Formula & Symmetry & System & Theory & Remark & Result & expt. \\
\hline
Ag4TeSe & P4mm & - & PBEsol & - & formation energy from the elements 0.0 eV atom⁻¹ & - \\
TiHg2Cu3 & P-3m1 & - & r2SCAN+SOC & - & mean atomic volume 15 Å^3/atom & - \\
ZnO & - & (10-10) biaxial strain, ε = -1.2% & PBEsol & - & total energy per atom referenced to zero strain 1.930 meV/atom; mean in-plane stress σ_∥ (positive = tensile) -2.171 GPa & - \\
V2MoRu & Fm-3m & on the lattice of Nb2MoRu & mBEEF & doubtful & avg. Fermi velocity v_F 2.266 10⁵ m/s & - \\
In4GaP3Sb2 & R3m & - & r2SCAN+D4 & - & calculated electronic band gap 0.0 eV & - \\
PtHgF6 & R-3 & - & HSE06 & - & calculated electronic band gap 3.9 eV & - \\
LaCo2SiAs & I4mm & - & LDA & doubtful: it includes the strain energy of another functional's geometry & formation energy from the elements -0.8 eV atom⁻¹ & - \\
Cs4Cu3Ag & Pmm2 & - & r2SCAN+SOC & doubtful: it includes the strain energy of another functional's geometry & formation energy from the elements 0.3 eV atom⁻¹ & - \\
TaAl & P213 & in the TaSn lattice & PBEsol & - & calculated electronic band gap 0.0 eV & unstrained TaAl (phase not stated): band gap = 0 eV (metallic, no gap) \\
CaPtAgGe2 & I-4m2 & - & PBEsol & - & softest optical mode frequency at q = 0 (negative if unstable) 41.12 cm^-1 & - \\
InAl4SbAs4 & Imm2 & - & r²SCAN & - & lattice constant a 4.145 Å; cell parameter along the b axis 4.145 Å; c 29.30 Å; D_calc 4.250 g/cc; ⟨d_NN⟩ 2.510 Å; minimum first-shell distance around As 2.474 Å & - \\
Cu3Sn & P63/mmc & - & PET-OMAD-S (machine-learned potential) & - & mean atomic volume 14 Å^3/atom & Cu3Sn (Cmcm): volume = 14.29 Å³/atom (293 K, diffraction) \\